[GGA-PBE] BaAg2Se2 [#139]: average volume per atom = 25 A^3/atom
[PET-OMat-S+D3(BJ) (machine-learned potential)] Ga2SeS [R3m], +1.12% shear strain between [1-100] and [0001]: E_strain = 0.069 meV per atom, stress in shear = 0.099 GPa
[GGA-PBEsol] BaAl2ZrO6 [R32]: average volume per atom = 11 A^3/atom
[SCAN] AgGaOTe [#160], using the AgGaOSe cell parameters (remark: doubtful): ⟨v_F⟩ = 6.942 10⁵ m/s
[mBJ] rutile GeO2 [P42/mnm], +1% uniaxial strain along [100]: calculated min. direct gap = 3.511 eV [experiment: unstrained GeO2 (rutile, P42/mnm): band gap = 4.68 eV (10 K, optical absorption)]
[GGA-PBEsol] Mn3Fe3Pb2 [#187]: magnetic moment per atom = 1.4 Bohr magnetons per atom
[rev-vdW-DF2] CdSnS2 [P4mm], at 2 GPa: average volume per atom = 22 A^3/atom
[GGA-PBEsol] CuAu-ordered AlGaN2: calculated bandgap = 2.8 eV